DFT results

Calculations on the (111) surface of OF₂ (Aea2, no. 41) with r2SCAN+rVV10 yield a surface energy of 0.08 J/m².
Calculations on RhSiTe (P2₁/c, no. 14) with HSEsol yield a theoretical least direct gap of 1.35 eV, a theoretical band gap with spin-orbit coupling of 1.00 eV, a density of 7.77 g/cm³ and an energy above competing phases of 15 meV/atom.
With DFT-r2SCAN, we obtain for K₄PbGe₃ (P4̄b2, no. 117) a density of 3.59 g/cm³, an energy above competing phases of 20 meV/atom and a cohesive energy of 2.52 eV/atom.
Calculations on MnIr₂Se₄ (P2/m, no. 10) with DFT-r2SCAN yield a largest atomic moment of 4.02 μB, a magnetisation of 0.00 T and a lead of parallel spins over the best other order of -93 meV per magnetic atom.
Calculations on Mg2ZnN2 (P3m1) with evGW0 yield a theoretical band gap of 2.19 eV.
Calculations on Cr₅C₄N (Amm2, no. 38) with DFT-r2SCAN yield a volume of 8.1 Å³ per atom.
With r2SCAN, with independent particles, we obtain for ScAu₂Sn (Fm3̄m, no. 225) a film's extinction coefficient k at 193 nm of 2.14, a film's refractive index n at 193 nm of 1.49 and a thickness for an optical density of 3 at 193 nm of 51 nm.
With DFT-PBEsol, we obtain for PdHgAs (I4/mmm) a volume of 19.0 Å³ per atom.
Calculations on Sr2AlRhO6 (P63/mmc) with DFT-r2SCAN yield a largest atomic moment of 0.81 μB, a magnetisation of 0.20 T, a size of the spin polarisation at Fermi level of 100 % and a lead of parallel spins over the best other order of 11 meV per magnetic atom.
Calculations on Ba₆Sn₂NBr (R3̄, no. 148) with DFT-r2SCAN yield a volume of 39.2 Å³ per atom.
With DFT-r2SCAN, we obtain for Ti₂MoB (Cmcm, no. 63) (remark: the magnetic order is undecided) a net moment of 0.00 μB per atom.
Calculations on GaN (I432, no. 211) with DFT-r2SCAN yield a bulk modulus of 123 GPa. Measurements on GaN (hexagonal, P63mc) find a bulk modulus of 188 GPa.
Calculations on Pt₂Ga (Fm3̄m, no. 225) with DFT-r2SCAN yield an energy of formation of -0.57 eV per atom.
Calculations on SrV₂O₄ (P2₁/c, no. 14) with DFT-r2SCAN yield a net moment of 0.00 μB per atom.
With r2SCAN+D4, we obtain for CuScGaF₇ (P1̄, no. 2) a density of 3.79 g/cm³ and an energy above competing phases of 86 meV/atom.
With DFT-r2SCAN, we obtain for RaSrGe (Pnma, no. 62) (temperature: 300) a lattice thermal conductivity in its best direction at 300 K by the Boltzmann equation in r2SCAN of 0.96 W/(m K), a mean lattice thermal conductivity with one isotope of each element at 300 K by the Boltzmann equation in r2SCAN of 0.88 W/(m K), a share of the heat-carrying phonons' scattering that is by four-phonon collisions at 300 K by the Boltzmann equation in r2SCAN of 13.4 %, a free path beyond which half of the heat is carried at 300 K by the Boltzmann equation in r2SCAN of 15.7 nm, a lattice thermal conductivity along a at 300 K by the Boltzmann equation in r2SCAN of 0.73 W/(m K) and a lattice thermal conductivity along b at 300 K by the Boltzmann equation in r2SCAN of 0.96 W/(m K).
Calculations on the (010) surface of Ca3OsN3 (Cmcm) with DFT-r2SCAN yield a work function of 1.51 eV.
Calculations on InS (C2/m) with DFT-HSE06 yield a theoretical band gap of 2.23 eV. When InS (β, orthorhombic, Pnnm) is measured, the band gap is 2.07 eV (indirect).
Calculations on LaNb₇O₁₉ (P321, no. 150) with r2SCANh yield a theoretical least direct gap of 3.65 eV, a theoretical band gap with spin-orbit coupling of 3.40 eV, a density of 5.38 g/cm³ and an energy above competing phases of -3 meV/atom.
Calculations on TaAsSe (Immm) with r2SCAN+rVV10 yield a shear modulus of 64 GPa and a Young's modulus of 164 GPa.
Calculations on ordered Mg₀.₅Zn₀.₅SiP₂ (C2, no. 5) with r2SCAN+rVV10 yield a shear modulus of 47 GPa and a Young's modulus of 119 GPa.
Calculations on Cu5AgBe3B (P4mm) with DFT-r2SCAN yield a net moment of 0.00 μB per atom.
With r2SCAN+rVV10, we obtain for TaSe₃ (P2₁/m, no. 11) a net moment of 0.00 μB per atom.
With DFT-r2SCAN, we obtain for Be3SiO5 (P21) an energy of formation of -2.93 eV per atom.
Calculations on Hf₄AsN₄Br₂ (P6₃/mmc, no. 194) with r2SCAN+D4 yield a volume of 16.9 Å³ per atom.
With DFT-HSE06, we obtain for ordered Hf₀.₃Ti₀.₇O₂ (P2₁/c, no. 14) a theoretical band gap of 3.65 eV.
Calculations on AgCuInGaTe4 (I-4) with DFT-HSE06 yield a theoretical band gap of 1.11 eV.
With AMSET without the carriers' screening of phonons (r2SCAN's bands fitted to HSE06's, with spin-orbit coupling), we obtain for CuSbTe₂ (C2/m, no. 12) a mobility of holes at 600 K by AMSET of 43 cm²/(V s), a peak power factor with holes at 600 K by AMSET of 22.8 μW/(cm K²), a Seebeck coefficient with 10¹⁹ holes per cm³ at 600 K by AMSET of 378 μV/K, a peak figure of merit with holes at 600 K for an assumed lattice of 0.97, a mobility of holes at 600 K by AMSET along the second-best axis of 46 cm²/(V s) and a rate at which polar phonons scatter holes in the pure crystal at 600 K of 92.6 per ps.
With G0W0 from r2SCAN, we obtain for ZrTi (P-6m2) a lifetime of electrons at 2 eV by G0W0 of 2.6 fs, an inelastic mean free path of electrons at 2 eV by G0W0 of 0.9 nm, an inelastic mean free path of electrons at 5 eV by G0W0 of 0.4 nm, a lifetime of holes at 2 eV by G0W0 of 2.8 fs and an inelastic mean free path of holes at 2 eV by G0W0 of 0.9 nm.
With DFT-r2SCAN, we obtain for Y₃SbO₃ (Pnma, no. 62) an energy above competing phases of 46 meV/atom.
With r2SCAN+U, we obtain for BaNiO3 (Pnma) a volume of 13.2 Å³ per atom. In experiments on BaNiO3 (P63mc), the volume is 13.20 Å³/atom (diffraction).
Calculations on SrCuP3 (P212121) (temperature: 600, bands: hse06, carriers: holes, doping: 19) with perturbation theory (r2SCAN) yield an electronic permittivity, as AMSET was given it of 13.3.